Calculated properties

| formula | space group | system | lab value | theory | remark | result |
|---|---|---|---|---|---|---|
| MnP-type WP | Pnma | (100) surface, 11.4 Å film | - | DFT (PBEsol) | doubtful: it includes the strain energy of another functional's geometry | γ_surf 2.52 J m-2 |
| cubic MgZnRh4O8 | F-43m | - | - | DFT (PBE) | - | cell volume per atom 11.4 Å³/atom |
| trigonal HfTe2 (hafnium ditelluride) | P-3m1 | freestanding sheet, 1-layer | - | DFT-LDA | - | mean density of states in a window of roughly ±0.2 eV centred on E_F 0.294 states/eV per atom |
| trigonal HgZnTe2 | P3m1 | neutral oxygen at an interstitial site, 36-atom supercell, elemental reference states | - | DFT (PBE) | - | E_form -0.63 eV |
| monoclinic GaAl3O6 | Cm | - | GaAl3O6 (alloy, R-3c): band gap 7.88 eV (film, XPS energy-loss onset) | HSE06@PBE | - | calculated largest energy gap near the Fermi level 5.376 eV; calculated ε(lowest unoccupied) − ε(highest occupied) 5.376 eV |
| monoclinic Ge2SiN4 | Pm | aluminum atom occupying a germanium lattice site (site 3 of 4), on 1 of 12 sublattice sites | - | DFT (r2SCAN) | doubtful: the moment doesn't fit the electron count, so bands are partly filled on this k-mesh | net magnetic moment of the simulation cell (spin only) 0.862 Bohr magnetons; max. atomic spin moment m_s 0.168 Bohr magnetons |
| monoclinic HfO2 | P21/c | N substituting for O (3-fold site), 1 in 16 | - | SevenNet-l3i5 (machine-learned potential) | - | ΔE_sub 5.35 eV |
| trigonal Mg3H4O5 | P-3m1 | neutral hydrogen vacancy (site 1 of 2), 48-atom host supercell | - | PBEsol+D3 | - | net magnetic moment of the simulation cell (spin only) 1 Bohr magnetons; max. atomic spin moment m_s 0.608 Bohr magnetons |